Simulation summary

Crystal	Symmetry	System	Functional	Remark	Result	measured
SnGe2Si7	R3m	-	GFN1-xTB (tight binding)	-	lowest optical phonon at the zone centre (negative if imaginary) 37.37 cm⁻¹	-
Fe2LiOF5	Pc	-	r2SCAN	-	magnetic moment 0.00 μB/atom	-
NbScBa2O6	Pmm2	-	rev-vdW-DF2	-	electron effective mass 0.92 m_e	-
ordered Zr0.5Hf0.5WSi2	Pmm2	P = 4 GPa	LAK	-	density of states within about 0.2 eV of the Fermi level 0.347 states/eV per atom	-
InCu3O2	R-3m	-	WC	-	density of states within about 0.2 eV of the Fermi level 0.081 states/eV per atom	-
GaAgNi8Zr2	R3m	-1% equibiaxial strain in (0001)	PBEsol	-	density of states within about 0.4 eV of the Fermi level 0.770 states/eV per atom	-
Bi2Hg3	P-3m1	in the Au3Bi2 lattice	PBE	doubtful	mean distance from the Hg site to its first shell of neighbours 3.092 Å	-
LaKSTe	R3m	-	LAK	-	electron effective mass 0.68 m_e	-
ordered ReS1.5Se0.5	-	two-dimensional (2D) nanosheet, in the W2S3Se lattice	PBE	doubtful	work function 4.38 eV	-
AlSc3YN5	Cm	-	PET-OMAD-S (machine-learned potential)	-	volume 11.3 Å³/atom	-
Ga2Zn2Au	Ccc2	(010) in-plane biaxial strain of -1.5%, no out-of-plane cell relaxation	PBE	-	mean distance to the nearest neighbour 2.625 Å; shortest distance from Zn to its first shell of neighbours 2.602 Å; longest distance from Zn to its first shell of neighbours 3.027 Å	-
Rh2O3(II)-type In2O3	-	-	PBE	-	electron effective mass 0.12 m_e	In2O3 (cubic, Ia-3): electron mass 0.3 m_e
Pb2CoCa7O12	C2	-	PBE+U	-	volume 14.7 Å³/atom	-
InAlO3	R-3c	-	vdW-DF-cx	-	electron effective mass 0.28 m_e	-
RbKDy2S4	C2/m	-3% biaxial strain in the (001) plane	PBE	-	density of states within about 0.2 eV of the Fermi level 1.195 states/eV per atom; spin polarisation near the Fermi level -100 %; largest spin moment on one atom 4.814 μB; energy relative to the unstrained cell 14.42 meV/atom; mean in-plane stress, positive in tension -2.998 GPa	-
ordered Hf0.5Ti0.5O2	Pmmm	strained +6.75% in shear between [100] and [001]	PBEsol	doubtful	electron effective mass 0.95 m_e	-
antifluorite K2Te	-	-	PBE	-	volume 46.6 Å³/atom	volume 45.15 Å³/atom (diffraction)
Nb2BiTaLi4O12	R3	-	PBE0@PBE	-	calculated smallest direct gap 4.434 eV	-
ordered Sn0.5Ge0.5	P63mc	-	PBE	-	volume 30.0 Å³/atom	-
AlIn2PAs2	Cm	P = 1.5 GPa	HSE06@PBE	-	calculated band gap 1.71 eV	-
ordered Sn0.5Ge0.5S1.75Se0.25	P3m1	-	PBE+D3(BJ)	-	volume 21.3 Å³/atom	-
Ga3InAl2N6	P31m	-	PBE	-	calculated smallest direct gap 2.173 eV	-
ordered PbS0.5Se0.5	P-4m2	-	PBE	-	electron effective mass 0.46 m_e	-
Pb4SnTe5	I4/mmm	-	PBE	-	bulk modulus 39 GPa	-
SnCaO2S	P4/mmm	-	MACE-MPA-0 (machine-learned potential)	without LO-TO splitting	highest zone-center phonon 653 cm-1	-
Fe	I4/mmm	-	PBE	-	lattice constant a 2.419 Å; lattice constant c 3.680 Å; density 8.615 g/cm³; mean distance to the nearest neighbour 2.419 Å; shortest distance from Fe to its first shell of neighbours 2.419 Å; longest distance from Fe to its first shell of neighbours 2.512 Å	Fe (α, bcc, Im-3m): density 7.85 g/cm³ (293 K)
Hf2BiKO6	I-42m	-	PBEsol	-	electron effective mass 0.45 m_e	-
ordered HgS0.2Te0.8	R3m	-	Stillinger-Weber (force field)	-	volume 31.7 Å³/atom	-
ordered Hf0.25Zr0.75O2	Pmm2	uniaxial strain ε = +1.2% along [001]	PBEsol	-	longest distance from O to its first shell of neighbours 2.625 Å; mean transverse strain -0.127 %	-
FeAgBaAs2	F222	-	PET-OMat-S (machine-learned potential)	-	formation energy -0.37 eV/atom	-
Al4GaInN6	P3m1	-	PET-OMat-S (machine-learned potential)	-	lowest optical phonon at the zone centre (negative if imaginary) 74.03 cm⁻¹	-
SbTaCl8	P2	-	r2SCAN	-	electron effective mass 2.33 m_e	-